DFT (PBEsol) run on Li2HfF6 (P-31m) (remark: doubtful) finished: me* = 3.68 m_e
HSE06@PBE run on Pb2SSe (P4/mmm), uniaxial strain ε = +1% along [001] finished: calculated lowest direct band-gap energy E_dir = 0.489 eV; vs experiment: unstrained PbS0.5Se0.5 (alloy, Fm-3m): band gap 0.33 eV (300 K)